{"formula": "hexagonal Zr9Mo4Co", "sg": "P63/mmc", "xc": "r2SCAN", "volume [Å3/atom]": 20.1}
{"formula": "CsCdI3", "sg": "P63/mmc", "xc": "r2SCAN+rVV10", "volume [Å3/atom]": 41.8}
{"formula": "orthorhombic K2SiAs2", "sg": "Ibam", "xc": "r2SCAN", "volume [Å3/atom]": 29.6}
{"formula": "rhombohedral perovskite BiAlO3", "xc": "r2SCAN", "volume [Å3/atom]": 11.1}
{"formula": "AgNiPd2O6", "sg": "C2/m", "xc": "r2SCAN", "volume [Å3/atom]": 13.1}
{"formula": "monoclinic lanthanum beryllate (La2Be2O5)", "sg": "C2/c", "xc": "HSEsol", "volume [Å3/atom]": 11.1}
{"formula": "monoclinic BaBeSiO4", "sg": "Cm", "xc": "r2SCAN", "volume [Å3/atom]": 13.7}
{"formula": "trigonal ZrGe2O6", "sg": "P-31m", "xc": "r2SCAN", "volume [Å3/atom]": 10.4}
{"formula": "monoclinic KMn3O6", "sg": "Cm", "xc": "r2SCAN+U", "volume [Å3/atom]": 14.1}
{"formula": "CsCl-type CaTl", "sg": "Pm-3m", "expt.": "volume = 28.47 Å³/atom (diffraction)", "xc": "r2SCAN+rVV10", "volume [Å3/atom]": 28.1}
{"formula": "cubic Hf3Ni3Sb4", "sg": "I-43d", "xc": "PBEsol", "volume [Å3/atom]": 18.1}
{"formula": "paraguanajuatite (bismuth selenide)", "expt.": "volume = 28.38 Å³/atom (diffraction)", "xc": "optB86b-vdW", "volume [Å3/atom]": 29.0}
{"formula": "LaMo5O8", "sg": "P21/c", "xc": "r2SCAN", "volume [Å3/atom]": 11.6}
{"formula": "rhombohedral Ba4SI3", "sg": "R-3m", "xc": "r2SCAN", "volume [Å3/atom]": 39.9}
{"formula": "hexagonal Lu3InN2", "sg": "P63/mmc", "xc": "r2SCAN+rVV10", "volume [Å3/atom]": 17.0}
{"formula": "orthorhombic V6Mo5Ir", "sg": "Immm", "xc": "r2SCAN", "volume [Å3/atom]": 14.2}